First-principles data

Formula  Space group  Functional  Calculated smallest valence-to-conduction band gap at the same k-point [eV]  observed
rhombohedral BiInS3  R3m, no. 160  rVV10  1.030  BiInS3 (Pnma): band gap = 1.3 eV (film, 500 nm, optical absorption)
InAl6Sb7  R3  PBEsol  1.182  -